Simulation summary

1. MnVZr (Imma, No. 74): SevenNet-0 (machine-learned potential) formation enthalpy -0.15 eV per atom
2. MgCu2-type SrAl2 (Fd-3m): SevenNet-l3i5 (machine-learned potential) bulk modulus B_0 49 GPa
3. ReSnS₄ (P2/m, No. 10): rVV10 (remark: doubtful: it includes the strain energy of another functional's geometry) formation enthalpy -0.40 eV per atom
4. TaTiGe₂Si₂ (F222, No. 22), +1.6% biaxial strain parallel to (001): MACE-MPA-0 (machine-learned potential) strain energy per atom 8.165 meV per atom, ⟨σ_∥⟩ (tension positive) 5.193 GPa
5. Sn4Ge3C (P-43m): GFN1-xTB (tight binding) volume 24.0 Å³ per atom
6. CuLi₂NaS₂ (P-6m2, No. 187): PBEsol theoretical direct band gap 0.569 eV
7. TiZrBa₂O₆ (Fm-3m, No. 225): PBE minimum optical phonon frequency ω_min at the Γ point (imaginary modes negative) 84.10 cm-1, mean electronic dielectric constant ε_∞ 5.636, direction-averaged n(0) 2.374, Δn (n_e − n_o) 0.000
8. rock salt LiCl, -2% biaxial strain parallel to (001): PBE+D4 volume 16.0 Å³ per atom [measured: unstrained LiCl (Fm-3m): volume = 17.00 Å³/atom (diffraction)]
9. C15 Co₂Zr, FM: PBE formation enthalpy -0.33 eV per atom [measured: Co2Zr (Fd-3m): formation enthalpy = -107 kJ/mol (298 K, direct synthesis calorimetry)]
10. NiCo₂RuSi₈ (Cm, No. 8): r2SCAN unit-cell edge length a 12.72 Å, cell parameter along the b axis 3.779 Å, cell parameter along the c axis 6.658 Å, ρ_calc 5.278 g/cm³, average nearest-neighbor distance ⟨d_NN⟩ 2.309 Å, β (conventional cell) 99.17 °
11. ZrHfS₄ (P-3m1, No. 164), ε_[1-100] = -0.8%, uniaxial: LDA (VWN) reciprocal of the direction-averaged inverse hole effective mass 0.589 mₑ
12. LuS₂ (P4/nmm, No. 129): r2SCAN formation enthalpy -1.83 eV per atom
13. SnMgK₂O₄ (F-43m, No. 216): revPBE+D3(BJ) theoretical energy gap 1.98 eV
14. Al₂NiNb (I-4m2, No. 119): PBEsol (remark: without LO-TO splitting) top zone-centre optical mode 373 cm-1
15. Ni₂SrAs₂ (P4/nmm, No. 129): BLYP density of states within about 0.2 eV of the Fermi energy 0.641 states/eV per atom
16. zinc blende GaP (F-43m, No. 216), +1.2% biaxial strain parallel to (001): RPBE+D3 volume 21.3 Å³ per atom [measured: unstrained GaP (F-43m): volume = 20.24 Å³/atom (diffraction)]
17. Ta₂NbTiSi₈ (C222, No. 21), -2.4% biaxial strain parallel to (010): PBE distance from titanium to the furthest atom in its first coordination sphere 3.226 Å, ε_⊥ (normal to the (010) plane) 1.480 %
18. Sn₃Ge₃N₈ (Imm2, No. 44): PET-OMat-S+D3(BJ) (machine-learned potential) bulk modulus B_0 186 GPa
19. InN (F-43m), -1% biaxial strain in the (001) plane: PET-OMat-S (machine-learned potential) minimum optical phonon frequency ω_min at the Γ point (imaginary modes negative) 436.6 cm-1
20. cubic AlP, -1% biaxial strain parallel to (110): PBEsol ρ_calc 2.382 g/cm³, average nearest-neighbor distance ⟨d_NN⟩ 2.354 Å, minimum first-shell distance around P 2.354 Å, distance from phosphorus to the furthest atom in its first coordination sphere 2.364 Å, ε_⊥ (normal to the (110) plane) 0.691 % [measured: unstrained AlP (F-43m): density = 2.41 g/cm³]
21. SiS2 (P21/c), +0.5% biaxial strain in the (100) plane: PET-OMAD-S+D3(BJ) (machine-learned potential) volume 21.0 Å³ per atom [measured: unstrained SiS2 (I-42d): volume = 21.34 Å³/atom (diffraction)]
22. Re₃Si (Pm-3n, No. 223): MACE-MPA-0 (machine-learned potential) formation enthalpy 0.26 eV per atom [measured: Re3Si (phase not stated): formation enthalpy = -51.7 kJ/mol (298 K)]
23. cubic SnKI₃, at 2 gigapascals: PBEsol (remark: doubtful: the k-mesh, or the interpolation on it, may be too coarse) minimum optical phonon frequency ω_min at the Γ point (imaginary modes negative) -42.03 cm-1
24. ScCuO₂ (R3m, No. 160): PBE formation enthalpy -2.06 eV per atom
25. Fe3CoPtNi (P3m1): LDA formation enthalpy -0.01 eV per atom
26. Pb₅Mg₃S₇Se (R3m, No. 160), +0.8% biaxial strain parallel to (0001): r2SCAN unit-cell edge length a 4.044 Å, cell parameter along the c axis 80.36 Å, ρ_calc 6.183 g/cm³, average nearest-neighbor distance ⟨d_NN⟩ 2.842 Å, minimum first-shell distance around Mg 2.687 Å, distance from magnesium to the furthest atom in its first coordination sphere 2.777 Å
27. AsP, sheet: PBEsol ionization potential 4.52 eV
28. HfZr2NbO8 (P-4m2), -2% biaxial strain in the (110) plane: MACE-MPA-0 (machine-learned potential) strain energy per atom 12.58 meV per atom, ⟨σ_∥⟩ (tension positive) -9.146 GPa
29. Nb₃TaP₄ (Pm, No. 6): AM05 density of states within about 0.2 eV of the Fermi energy 0.704 states/eV per atom
30. WP (P-6m2, No. 187): PBEsol (remark: without LO-TO splitting) top zone-centre optical mode 409 cm-1
31. ZnTe (P6₄22, No. 181): revPBE volume 28.0 Å³ per atom [measured: ZnTe (F-43m): volume = 28.22 Å³/atom (diffraction)]
32. SiGe (P3m1), +0.75% uniaxial strain along [0001]: PBEsol minimum optical phonon frequency ω_min at the Γ point (imaginary modes negative) 45.32 cm-1